crystal & space group & functional & remark & result & experiment \\
\hline
GdPt2Zn3 & P6/mmm & r²SCAN & the magnetic order is undecided & maximum magnetic moment on an individual atom 7.15 μ_B; spontaneous magnetization 0.85 T; magnitude of the spin polarization at the Fermi level 2 %; energy of the lowest non-ferromagnetic order relative to the ferromagnetic state 4 meV per magnetic atom & - \\
IrCeGeO & No. 129 & r²SCAN & the magnetic order is undecided & maximum magnetic moment on an individual atom 0.69 μ_B; spontaneous magnetization 0.13 T; magnitude of the spin polarization at the Fermi level 74 %; energy of the lowest non-ferromagnetic order relative to the ferromagnetic state 4 meV per magnetic atom & - \\
Al₈Fe₄Ho & No. 139 & r²SCAN & 4f moments left out & maximum magnetic moment on an individual atom 1.99 μ_B; spontaneous magnetization 0.43 T; magnitude of the spin polarization at the Fermi level 45 %; energy of the lowest non-ferromagnetic order relative to the ferromagnetic state 4 meV per magnetic atom & - \\
Ni2N & Pnnm & r²SCAN & the magnetic order is undecided & maximum magnetic moment on an individual atom 0.41 μ_B; spontaneous magnetization 0.00 T; magnitude of the spin polarization at the Fermi level 0.00 %; energy of the lowest non-ferromagnetic order relative to the ferromagnetic state -2 meV per magnetic atom & - \\
Lu2ScNi9 & R3m & r²SCAN & - & maximum magnetic moment on an individual atom 0.36 μ_B; spontaneous magnetization 0.15 T; magnitude of the spin polarization at the Fermi level 48 %; energy of the lowest non-ferromagnetic order relative to the ferromagnetic state 6 meV per magnetic atom & - \\
BiMoO4 & P2/c & r²SCAN & - & maximum magnetic moment on an individual atom 0.43 μ_B; spontaneous magnetization 0.00 T; energy of the lowest non-ferromagnetic order relative to the ferromagnetic state -2 meV per magnetic atom & - \\
Mg₃CuO₄ & No. 139 & r²SCAN & the magnetic order is undecided & maximum magnetic moment on an individual atom 0.65 μ_B; spontaneous magnetization 0.16 T; energy of the lowest non-ferromagnetic order relative to the ferromagnetic state 1 meV per magnetic atom & - \\
pyrochlore V₂Lu₂O₇ & - & r²SCAN & - & maximum magnetic moment on an individual atom 0.83 μ_B; spontaneous magnetization 0.19 T; energy of the lowest non-ferromagnetic order relative to the ferromagnetic state 9 meV per magnetic atom & ordered moment 0.97 μB (powder, for V, 5 K, SQUID saturation moment per V), net moment 0.176 μB/atom (at 5 K, by magnetisation measurements, on a polycrystal) \\
TaAu₄SrBa₈O₁₆ & No. 1 & r²SCAN & the magnetic order is undecided & maximum magnetic moment on an individual atom 0.27 μ_B; spontaneous magnetization 0.02 T & - \\
MoCr₁₅Ca₁₆O₄₈ & No. 2 & r2SCAN+U & the magnetic order is undecided & maximum magnetic moment on an individual atom 2.15 μ_B; spontaneous magnetization 0.05 T; energy of the lowest non-ferromagnetic order relative to the ferromagnetic state -10 meV per magnetic atom & - \\
NdMnO3 & Pnma & r2SCAN+U & 4f moments left out & maximum magnetic moment on an individual atom 3.36 μ_B; spontaneous magnetization 0.77 T; energy of the lowest non-ferromagnetic order relative to the ferromagnetic state 6 meV per magnetic atom & ordered moment 4.1 μB (orthorhombic perovskite, for Mn, 2 K, A-type antiferromagnetic Mn order, neutron powder diffraction) \\
NbCd₇Hg₈Te₈S₈ & No. 1 & r2SCAN+rVV10 & the magnetic order is undecided & maximum magnetic moment on an individual atom 1.15 μ_B; spontaneous magnetization 0.00 T; magnitude of the spin polarization at the Fermi level 0.00 %; energy of the lowest non-ferromagnetic order relative to the ferromagnetic state -1 meV per magnetic atom & - \\
TlNi₆Y₁₂ & No. 204 & r²SCAN & the magnetic order is undecided & maximum magnetic moment on an individual atom 0.10 μ_B; spontaneous magnetization 0.05 T; magnitude of the spin polarization at the Fermi level 9 % & - \\
VSc₆O₁₂ & No. 148 & r²SCAN & - & maximum magnetic moment on an individual atom 0.11 μ_B; spontaneous magnetization 0.06 T; magnitude of the spin polarization at the Fermi level 91 %; energy of the lowest non-ferromagnetic order relative to the ferromagnetic state 28 meV per magnetic atom & - \\
Th₇Te₁₂ & No. 174 & r2SCAN+rVV10 & the magnetic order is undecided & maximum magnetic moment on an individual atom 0.06 μ_B; spontaneous magnetization 0.00 T; magnitude of the spin polarization at the Fermi level 18 %; energy of the lowest non-ferromagnetic order relative to the ferromagnetic state 9 meV per magnetic atom & - \\
CrFe₃Zn₂O₈ & No. 166 & r2SCAN+U & - & maximum magnetic moment on an individual atom 4.01 μ_B; spontaneous magnetization 0.94 T; energy of the lowest non-ferromagnetic order relative to the ferromagnetic state -28 meV per magnetic atom & - \\